Computed values

- ZnPb3Se4 (#166): mBJ calculated energy gap 0.62 eV
- HfSi4C5 (#82): GLLB-SC calculated energy gap 3.13 eV
- SnGe3Se4 (#12): LDA (VWN) calculated energy gap 0.00 eV
- Ti5SiN8 (#216), biaxially strained by +2% in the (001) plane: mBJ calculated energy gap 1.04 eV
- CuAu-ordered Ga2AsP, biaxially strained by -1.5% in the (001) plane: GW (G0W0 from LDA) calculated energy gap 1.55 eV [expt.: unstrained Ga2AsP (alloy, F-43m): band gap 2.0 eV (300 K)]
- Ru2LaKO6 (#38), (001) biaxial strain, ε∥ = +4.5%, ε⊥ = 0: GGA-PBEsol calculated energy gap 0.00 eV
- HPbOCl (#62), [001]–[010] shear strain: +6.75%: GLLB-SC calculated energy gap 5.58 eV
- L12 LaPd3 (Pm-3m), -2% biaxial strain in the (001) plane: LDA (VWN) calculated energy gap 0.00 eV [expt.: unstrained LaPd3 (Pm-3m): band gap 0 eV (a metal, no gap)]
- Na2ReMoO6 (R-3): vdW-DF-cx calculated energy gap 0.00 eV
- B2 CdAu (Pm-3m): RPBE calculated energy gap 0.00 eV
- Se (P3121), -2.4% biaxial strain in the (0001) plane, other dimensions held: HSE06@PBE calculated energy gap 0.86 eV [expt.: unstrained Se (grey (trigonal), P3121): band gap 1.8 eV]
- Hf2CSn MAX phase (P63/mmc): WC calculated energy gap 0.00 eV